Simulation summary

According to GGA-PBE, a (110)-oriented monoclinic LiAsSe2 surface (space group C2/m) (16.2 Å film) has an ionisation energy of 5.0 eV.
At the PBE+D3(BJ) level, a (010)-oriented orthorhombic GaAl2N3 surface (space group Imm2) (9.4 Å film) shows an ionisation energy of 5.7 eV.
According to GGA-PBE, the (11-20) surface of BiSb (space group R3m) (13.3 Å film) has an ionisation energy of 4.3 eV.
At the HSE06@PBE level, the (100) surface of Cs2InAlBr4Cl2 (space group I4/mmm) (7.9 Å film) (remark: doubtful: the cells may differ in a second way, such as a distortion that only some of them made, so their differences needn't come from the stated change) shows an ionisation energy of 6.3 eV.
At the GGA-PBEsol level, the (010) surface of HfTiO4 (space group P21/m) (3.8 Å film) shows an ionisation energy of 7.6 eV.
According to DFT-LDA, a 2D sheet of MgI2 has an ionisation energy of 6.4 eV.
At the rev-vdW-DF2 level, a 2D sheet of monoclinic Ge2SeTe (space group P21/m) (1 layer) shows an ionisation energy of 4.5 eV.
At the r²SCAN level, a (010)-oriented tetragonal Pb4SnS3Te2 surface (space group I4mm) (9.3 Å film) shows an ionisation energy of 4.1 eV.
According to DFT-LDA, a 2D sheet of monoclinic HfSnSe4 (space group C2/m) (1 layer) has an ionisation energy of 6.0 eV.
According to DFT-LDA, a (110)-oriented zinc-blende ZnS surface (5.8 Å film) has an ionisation energy of 6.3 eV. When it is measured, the ionisation energy is 7.5 eV ((110) face, photoemission).
At the GGA-PBE level, a (100)-oriented orthorhombic InGaAlAs3 surface (space group Imm2) (6.2 Å film) shows an ionisation energy of 5.0 eV.
At the GGA-PBE level, the (11-20) surface of Li4CdP2 (space group R-3m) (4.4 Å film) shows an ionisation energy of 3.8 eV.
At the PBE+D3(BJ) level, a 2D sheet of monoclinic Hf4Se3S5 (space group Cm) (3 layers) shows an ionisation energy of 5.9 eV.
According to RPBE, a (001)-oriented rock-salt CaSe surface (8.9 Å film) has an ionisation energy of 4.6 eV.
At the GGA-PBEsol level, a (11-20)-oriented ferroelectric LiTaO3 surface (10.3 Å film) shows an ionisation energy of 6.8 eV.
According to r2SCAN+D3(BJ), a (0001)-oriented trigonal YbMg2Sb2 surface (space group P-3m1) (14.8 Å film) (remark: 4f levels left out) has an ionisation energy of 3.9 eV.
According to GGA-PBEsol, a (110)-oriented tetragonal HfZrO4 surface (space group I41/a) (7.1 Å film) has an ionisation energy of 5.8 eV.
At the GGA-PBE level, a (100)-oriented orthorhombic ZnGeN2 surface (8.3 Å film) shows an ionisation energy of 5.5 eV.
According to DFT-LDA, a sheet of BiSbSeTe2 (space group Pm) (1 layer) (remark: doubtful) has an ionisation energy of 5.2 eV.
According to DFT-LDA, a 2D sheet of monoclinic WMoSe4 (space group Pm) (4 layers) (remark: doubtful) has an ionisation energy of 5.2 eV.
At the optB88-vdW level, the (11-20) surface of α-GeTe (space group R3m) (8.3 Å film) shows an ionisation energy of 4.7 eV.
According to GGA-PBEsol, a (0001)-oriented hexagonal Y2O3 surface (space group P-3m1) (11.8 Å film) has an ionisation energy of 6.4 eV.
According to TPSS, a (001)-oriented rock-salt MgTe surface (11.9 Å film) has an ionisation energy of 5.1 eV.
At the HSE level, a (11-20)-oriented rhombohedral AlH3 surface (space group R-3c) (8.8 Å film) shows an ionisation energy of 7.2 eV.